Formula  Symmetry  System  Method  Remark  Result  experiment
orthorhombic Bi1 F5 Sr1  Pbcm  -  HSE06  -  theoretical E$_{gap}$ 6.88 eV  -
rhombohedral Br2 Hg2 Sn1  R$\bar{3}$m  -  r²SCAN+rVV10  -  conduction-band effective mass 0.30 m_e  -
tetragonal Ag4 Ca1 Mg3  P4/mmm  -  r2SCAN  -  average volume per atom 19.9 Å3/atom  -
monoclinic La1 Mg9 Ni3  C2/m  -  r2SCAN  -  N(E$_F$) 0.52 per eV per atom  -
triclinic As1 H5 K4 O16 S3  P$\bar{1}$  -  HSE06  -  theoretical band gap including spin-orbit coupling 6.41 eV  -
triclinic C$_5$H$_{12}$CuN$_2$O$_4$  P$\bar{1}$  -  r²SCAN+rVV10  -  pressure coefficient of the band gap dE_g/dP 0.9 meV/GPa; theoretical dE_g/d ln V -0.02 eV; theoretical rate of change of the minimum vertical gap with the natural logarithm of volume -0.07 eV; bulk modulus B 16.7 GPa  -
tetragonal Co1 Ir1 Rh6  P4/mmm  -  r2SCAN  -  principal EFG component V$_{zz}$ at the Co site 4.91 ×10²¹ V/m²; asymmetry parameter η of the Co EFG tensor 0.00; unsigned quadrupole coupling constant (QCC) of Co 49.9 MHz; highest Co NQR frequency 10.7 MHz  -
Sc3TaRu4  I4/mmm  -  r2SCAN  -  mean imaginary dielectric constant ε₂ due to interband transitions at wavelengths of 800 to 2500 nm 13  -
hexagonal Au1 Sn2 Sr2 Zn1  P$\bar{6}$m2  -  r2SCAN  -  L* value 77; CIELAB a* (+ red, − green) -10; yellowness (b*) 10; CIE 1976 a,b chroma 14  -
Cs4PbO4  P21/c  -  r²SCAN+rVV10  -  hole effective mass at 6° from [10$\bar{1}$] 2.2 m_e; hole effective mass at 7° from [101] 12 m_e; hole effective mass along b 15 m_e  -
rhombohedral Cd1 Cl6 K2 Ni1  R$\bar{3}$m  -  r²SCAN+U+rVV10  -  nearest-neighbour Ni–Cl distance 2.39 angstrom; nearest-neighbour Cd–Cl distance 2.57 angstrom; nearest-neighbour K–Cl distance 3.45 angstrom  -
Na6TlSb4  C2/c  -  r²SCAN+rVV10  -  average volume per atom 28.6 Å3/atom  volume = 28.59 Å³/atom (diffraction)
hexagonal As2 Ni2 Sr1 Zr1  P6$_3$/mmc  -  r2SCAN  -  N(E$_F$) 0.34 per eV per atom  -
trigonal Ba3 Bi1 O9 Sb2  P$\bar{3}$m1  Sb-121 Moessbauer spectrometry  r2SCAN  -  isomeric shift of Sb referred to InSb 2.56 mm/s; Sb quadrupole coupling constant 1.63 mm/s; principal EFG component V$_{zz}$ at the Sb site -3.72 ×10²¹ V/m²; asymmetry parameter η of the Sb EFG tensor 0.00  -
IrPtSi2  Pmc21  -  r2SCAN  -  E$_f$ -0.78 eV per atom  -
tetragonal Au1 Na1 O1  I4/mmm  -  r2SCAN  -  average QTAIM atomic volume of Na 8.5 Å3; average QTAIM atomic volume of Au 28.2 Å3; average QTAIM atomic volume of O 13.6 Å3  -
Gd3CI3  P21/m  -  r²SCAN+rVV10  -  theoretical direct band gap 0.23 eV; theoretical band gap including spin-orbit coupling 0.18 eV  -
orthorhombic ordered Sr$_{0.5}$Ca$_{1.5}$Sn  Pmc2$_1$  -  r2SCAN  -  principal EFG component V$_{zz}$ at the Sr site 3.03 ×10²¹ V/m²; asymmetry parameter η of the Sr EFG tensor 0.38; unsigned quadrupole coupling constant (QCC) of Sr 22.4 MHz; highest Sr NQR frequency 3.68 MHz  -
orthorhombic Ba1 Ga3 O7 Y1  Cmm2  -  r²SCAN shifted to the HSE06 gap  -  threshold energy for direct absorption of 1 per micrometer 5.08 eV; theoretical optical absorption onset relative to E$_g$ 0.05 eV; threshold energy for direct absorption of 10 per micrometer 5.91 eV; 589 nm absorption coefficient due to k-conserving transitions 0.00 per μm; ideal PCE at 0.5 μm absorber thickness (direct transitions only) 0.0 %  -
Mg5In6Sn  Immm  -  r2SCAN  -  average QTAIM atomic volume of Mg 8.4 Å3; average QTAIM atomic volume of In 34.4 Å3; average QTAIM atomic volume of Sn 32.3 Å3  -
orthorhombic Mg1 O10 P2 Sn2  Fdd2  -  r2SCAN  -  conduction-band effective mass 0.45 m_e  -
SmMo2SbO9  C2/c  -  r2SCAN  4f levels left out  pressure coefficient of the band gap dE_g/dP -39.1 meV/GPa; theoretical dE_g/d ln V 1.88 eV; theoretical rate of change of the minimum vertical gap with the natural logarithm of volume 1.93 eV; bulk modulus B 48.1 GPa  -
triclinic Br1 Cl3 W1  P$\bar{1}$  -  HSE06  -  theoretical E$_{gap}$ 1.16 eV  -
YAlGe  P-6m2  -  r2SCAN  -  ε$_2$ at 0.5 eV excluding the intraband (Drude) term 48; ε$_2$ at 0.75 eV excluding the intraband (Drude) term 57; ε$_2$ at 1 eV excluding the intraband (Drude) term 40; ε$_2$ at 1.25 eV excluding the intraband (Drude) term 31; ε$_2$ at 1.5 eV excluding the intraband (Drude) term 28; ε$_2$ at 2 eV excluding the intraband (Drude) term 30  -
monoclinic Au1 Cl8 Ga2  C2/m  -  r²SCAN+rVV10  -  energy above the convex hull 14 meV per atom; cohesive energy (E$_{coh}$) 2.95 eV per atom; D$_{calc}$ 3.50 g/cm³; energy of formation including the spin-orbit interaction -1.093 eV per atom  -
hexagonal Al3 Ge1 Ir1 Si1 Y3  P$\bar{6}$  -  r2SCAN  -  mean imaginary dielectric constant ε₂ due to interband transitions at wavelengths of 800 to 2500 nm 11  -
orthorhombic Al1 Cu1 Ru1  Cmmm  -  r2SCAN  -  reflectivity (450 nm) 53 %; reflectivity (550 nm) 56 %; reflectivity (633 nm) 57 %; reflectivity (650 nm) 56 %  -
monoclinic Ba2 In1 Np1 S6  P2$_1$/c  -  r²SCAN+rVV10  -  magnetic moment at the Np site 2.32 μ_B  -
orthorhombic Br3 Cl1 S1  Pmn2$_1$  -  r²SCAN+rVV10  -  DOS effective mass m$_d$* of the conduction band 4.9 m_e; N$_c$ at 300 K 2.8e+20 cm⁻³; ΔE to next CB 0.00 eV; effective mass of a hole (m*$_h$) 1.0 m_e; effective hole mass for density of states calculations 3.2 m_e; effective density of states in the valence band at 300 K 1.4e+20 cm⁻³  -
Cs2NaAsCl6  Fm-3m  -  HSE06  -  theoretical direct band gap 4.14 eV; theoretical band gap including spin-orbit coupling 3.93 eV  -
orthorhombic Ca1 Cl2 H6 N2  Imma  -  r²SCAN+rVV10  -  VB1–VB2 splitting 0.35 eV  -
orthorhombic K2 Li1 P2 Sc1  Ibam  -  HSE06  -  theoretical direct band gap 2.03 eV; theoretical band gap including spin-orbit coupling 2.01 eV  -